Simulation summary

Calculations on ordered InP0.25As0.75 [C2/m, #12] with HSE yield a formation energy of -0.07 eV per atom. With r²SCAN-L, we obtain for Sn3S2Se4 [P3m1, #156] (under uniaxial strain of -1% in the [0001] direction) a calculated smallest direct gap of 1.210 eV. Calculations on barium disilicide [P6/mmm, #191] (under biaxial strain of -2% in the (11-20) plane) with r²SCAN yield a density of states within about 0.2 eV of the Fermi level of 0.562 states/eV per atom, a mean Fermi velocity of 5.781 10⁵ m/s, an energy relative to the unstrained cell of 4.457 meV/atom and a mean in-plane stress, positive in tension of -2.040 GPa. Calculations on SrMgZn2 [R3m, #160] with SevenNet-l3i5 (machine-learned potential) yield a formation energy of -0.17 eV per atom. With HSE, we obtain for Mg5ZrPd3Zn3 [Imm2, #44] a formation energy of -0.46 eV per atom. With r²SCAN, we obtain for Sr2HfO4 [Pbam, #55] a formation energy of -3.41 eV per atom. With GFN1-xTB (tight binding), we obtain for B1 indium(III) phosphide (under biaxial strain of +0.5% in the (110) plane) a volume of 20.2 Å³ per atom. In experiments on unstrained InP (F-43m), the volume is 25.03 Å³/atom (diffraction). Calculations on TaCoIrAl [Pmmm, #47] with GGA-PBEsol yield a volume of 13.9 Å³ per atom. Calculations on V2Ni5Pd [I4/mmm, #139] with r²SCAN yield a formation energy of -0.13 eV per atom. With MACE-MPA-0 (machine-learned potential), we obtain for Al2NP [P3m1, #156] a formation energy of -0.79 eV per atom. With r²SCAN, we obtain for HfNb2TaC4 [Pmmm, #47] (keeping the TiNb2TaC4 lattice) a phonon-limited resistivity at 300 K of 20.1 μΩ cm. With HSE, we obtain for ordered Rb0.5Li0.5Br [Immm, #71] (under uniaxial strain of -0.75% in the [100] direction) a calculated smallest direct gap of 5.456 eV.